PBE predicts that zinc-blende ZnS (space group F-43m) has a ρ of 4.020 g/cm3, a mean distance to the closest neighbouring atom of 2.356 Å, a unit cell dimension a of 5.440 Å and a smallest separation between any zinc atom and another atom of 2.356 Å. When ZnS (F-43m) is measured, the density is 4.09 g/cm³ (β, 300 K) and a = 5.406 Å (zincblende).
PBE predicts that Cd3CS (space group Pmmm) has a ρ of 6.038 g/cm3, a mean distance to the closest neighbouring atom of 2.377 Å, a unit cell dimension a of 3.880 Å, a b lattice parameter of 4.233 Å, a c-axis lattice parameter of 6.383 Å and an average distance from the S site to its 4 nearest neighbors of 2.673 Å.
PBEsol predicts that Ti2RhRu (space group P4/mmm) has a ρ of 8.726 g/cm3, a mean distance to the closest neighbouring atom of 2.646 Å, a unit cell dimension a of 4.295 Å, a c-axis lattice parameter of 3.092 Å and an average distance from the Ti site to its 8 nearest neighbors of 2.646 Å.
PBE gives SnBi2ZnO6 (space group Cm) a ρ of 7.720 g/cm3, a mean distance to the closest neighbouring atom of 2.039 Å, a unit cell dimension a of 5.953 Å, a b lattice parameter of 5.776 Å, a c-axis lattice parameter of 8.751 Å and a β (conventional cell) of 93.78 deg.
rev-vdW-DF2 predicts that B2NP (space group Pmm2) has a ρ of 2.222 g/cm3, a mean distance to the closest neighbouring atom of 1.563 Å, a unit cell dimension a of 2.831 Å, a b lattice parameter of 6.966 Å, a c-axis lattice parameter of 5.048 Å and an average distance from the P site to its 3 nearest neighbors of 1.809 Å.
PBEsol gives GaInYN3 (space group Imm2) a ρ of 7.158 g/cm3, a mean distance to the closest neighbouring atom of 2.205 Å, a unit cell dimension a of 3.232 Å, a b lattice parameter of 4.736 Å, a c-axis lattice parameter of 9.563 Å and an average distance from the Ga site to its 6 nearest neighbors of 2.234 Å.
PBE predicts that Sn2PbBaO6 (space group P4/mmm) (P4/mmm order with 67% unlike pairs) has a ρ of 7.835 g/cm3 and a mean distance to the closest neighbouring atom of 2.250 Å.
PBE gives SnGeO2 (space group R-3m) a ρ of 6.191 g/cm3, a mean distance to the closest neighbouring atom of 2.434 Å, a unit cell dimension a of 3.467 Å, a c-axis lattice parameter of 17.26 Å and an average distance from the O site to its 6 nearest neighbors of 2.467 Å.
PBEsol gives SnPt2Co2Sb (space group R3m) a ρ of 11.38 g/cm3, a mean distance to the closest neighbouring atom of 2.585 Å, a unit cell dimension a of 4.269 Å, a c-axis lattice parameter of 20.76 Å and an average distance from the Co site to its 4 nearest neighbors of 2.609 Å.
PBEsol gives CuNi (space group P-6m2) a ρ of 9.428 g/cm3, a mean distance to the closest neighbouring atom of 2.464 Å, a unit cell dimension a of 2.464 Å, a c-axis lattice parameter of 4.093 Å and a smallest separation between any nickel atom and another atom of 2.464 Å.
PBE gives CuAu-ordered AlGaAs2 a ρ of 4.327 g/cm3, a mean distance to the closest neighbouring atom of 2.483 Å, a unit cell dimension a of 4.063 Å, a c-axis lattice parameter of 5.732 Å and an average distance from the As site to its 4 nearest neighbors of 2.486 Å.
r²SCAN gives SbBP2 (space group P3m1) a ρ of 4.442 g/cm3, a mean distance to the closest neighbouring atom of 2.102 Å, a unit cell dimension a of 3.162 Å, a c-axis lattice parameter of 8.400 Å and an average distance from the Sb site to its 4 nearest neighbors of 3.019 Å.
PBE gives MoHfTi2Si4 (space group Pmm2) a ρ of 6.400 g/cm3, a mean distance to the closest neighbouring atom of 2.633 Å and an average distance from the Hf site to its 10 nearest neighbors of 2.827 Å.
PBE predicts that Hg4SSeTe2 (space group P3m1) has a ρ of 7.396 g/cm3, a mean distance to the closest neighbouring atom of 2.732 Å, a unit cell dimension a of 4.524 Å, a c-axis lattice parameter of 14.80 Å and an average distance from the Hg site to its 4 nearest neighbors of 2.776 Å.
rev-vdW-DF2 gives CuGeO2 (space group P4/nmm) a ρ of 5.206 g/cm3, a mean distance to the closest neighbouring atom of 1.967 Å, a unit cell dimension a of 3.742 Å, a c-axis lattice parameter of 7.661 Å and an average distance from the Cu site to its 4 nearest neighbors of 1.914 Å.
PBE predicts that Cu2Mg (space group I4/mmm) (+3% uniaxial strain along [100]) has a ρ of 5.821 g/cm3, a mean distance to the closest neighbouring atom of 2.597 Å, a shortest Cu nearest-neighbour distance of 2.533 Å and a mean ε_trans of -1.528 %. Experiment gives unstrained Cu2Mg (phase not stated) a density of 5.8317 g/cm³ (single crystal, 80 K).
r²SCAN gives MgTe2 (space group P63/mmc) a ρ of 4.695 g/cm3, a mean distance to the closest neighbouring atom of 2.842 Å, a unit cell dimension a of 4.533 Å, a c-axis lattice parameter of 11.11 Å and a mean distance between the Te site and its first-shell neighbors of 2.782 Å.
LDA predicts that BiRuLa2O6 (space group Fm-3m) has a ρ of 8.089 g/cm3, a mean distance to the closest neighbouring atom of 2.159 Å, a unit cell dimension a of 8.250 Å and an average distance from the Bi site to its 6 nearest neighbors of 2.187 Å.
PBEsol predicts that MgKSb (space group P63mc) has a ρ of 2.642 g/cm3, a mean distance to the closest neighbouring atom of 3.038 Å, a unit cell dimension a of 4.803 Å, a c-axis lattice parameter of 11.65 Å and an average distance from the Mg site to its 3 nearest neighbors of 2.789 Å.
rev-vdW-DF2 gives Ga2NP (space group P-6m2) a ρ of 4.269 g/cm3, a mean distance to the closest neighbouring atom of 2.111 Å, a unit cell dimension a of 3.656 Å, a c-axis lattice parameter of 6.197 Å and an average distance from the Ga site to its 3 nearest neighbors of 2.111 Å.
rev-vdW-DF2 predicts that MgZn2Sn3O6 (space group P4mm) has a ρ of 4.841 g/cm3, a mean distance to the closest neighbouring atom of 2.111 Å, a unit cell dimension a of 3.925 Å, a c-axis lattice parameter of 13.52 Å and an average distance from the Zn site to its 4 nearest neighbors of 2.010 Å.
PBEsol gives NbTaGe4 (space group P2) a ρ of 9.859 g/cm3, a mean distance to the closest neighbouring atom of 2.655 Å, a unit cell dimension a of 4.942 Å, a b lattice parameter of 8.554 Å, a c-axis lattice parameter of 6.746 Å and a β (conventional cell) of 90.00 deg.
PBE gives Pb2SiN2Cl2 (space group C2/m) a ρ of 5.571 g/cm3, a mean distance to the closest neighbouring atom of 2.206 Å, a unit cell dimension a of 11.20 Å, a b lattice parameter of 3.905 Å, a c-axis lattice parameter of 7.639 Å and a β (conventional cell) of 104.9 deg.
LDA predicts that Ag3Li (space group I4/mmm) has a ρ of 8.947 g/cm3, a mean distance to the closest neighbouring atom of 2.779 Å, a unit cell dimension a of 3.930 Å, a c-axis lattice parameter of 7.946 Å and an average distance from the Li site to its 12 nearest neighbors of 2.789 Å.
PBE predicts that GaInN2 (space group P3m1) has a ρ of 6.345 g/cm3, a mean distance to the closest neighbouring atom of 2.017 Å, a unit cell dimension a of 3.398 Å, a c-axis lattice parameter of 5.562 Å and a mean distance between the Ga site and its first-shell neighbors of 1.946 Å.
PBEsol gives Fe3PdN (space group Pm-3m) (-1.5% biaxial strain in the (001) plane) a ρ of 8.882 g/cm3, a mean distance to the closest neighbouring atom of 2.036 Å, a shortest Fe nearest-neighbour distance of 1.871 Å, a longest Fe–X distance (X = first-shell neighbor) of 1.922 Å and an out-of-plane strain normal to (001) of 1.179 %.
PBEsol predicts that RuTiAl2 (space group Fm-3m) has a ρ of 5.890 g/cm3, a mean distance to the closest neighbouring atom of 2.648 Å, a unit cell dimension a of 6.116 Å and an average distance from the Ti site to its 8 nearest neighbors of 2.648 Å.
PBEsol gives Nb5ZrN6 (space group P-6m2) a ρ of 8.380 g/cm3, a mean distance to the closest neighbouring atom of 2.190 Å, a unit cell dimension a of 2.980 Å and a c-axis lattice parameter of 16.49 Å.
PBEsol gives LiNbO3-type TiNiO3 a ρ of 5.249 g/cm3, a mean distance to the closest neighbouring atom of 1.896 Å, a unit cell dimension a of 4.944 Å, a c-axis lattice parameter of 13.86 Å and an average distance from the Ni site to its 6 nearest neighbors of 2.025 Å. As measured, TiNiO3 (R-3) has a density of 5.08 g/cm³. As measured, TiNiO3 (R3c) has a = 5.021, c = 13.84 Å (film, high-resolution X-ray diffraction).
PBE predicts that V3HfSi4 (space group Pm) has a ρ of 6.407 g/cm3, a mean distance to the closest neighbouring atom of 2.471 Å, a unit cell dimension a of 4.933 Å, a b lattice parameter of 3.698 Å, a c-axis lattice parameter of 6.306 Å and a β (conventional cell) of 91.44 deg.
r²SCAN gives Mg3SeTe2 (space group C222) a ρ of 4.076 g/cm3, a mean distance to the closest neighbouring atom of 2.727 Å, a unit cell dimension a of 4.398 Å, a b lattice parameter of 7.349 Å, a c-axis lattice parameter of 10.26 Å and an average distance from the Mg site to its 4 nearest neighbors of 2.757 Å.
PBEsol gives Mg2AlTaO6 (space group Fm-3m) a ρ of 5.390 g/cm3, a mean distance to the closest neighbouring atom of 2.018 Å, a unit cell dimension a of 7.574 Å and an average distance from the Mg site to its 12 nearest neighbors of 2.678 Å.